DFT results

delta-V2LiO5 (Cmcm, No. 63) was studied in r²SCAN, where its volume equals 12 Å³/atom. Experimentally, it has a volume of 12.53 Å³/atom (diffraction).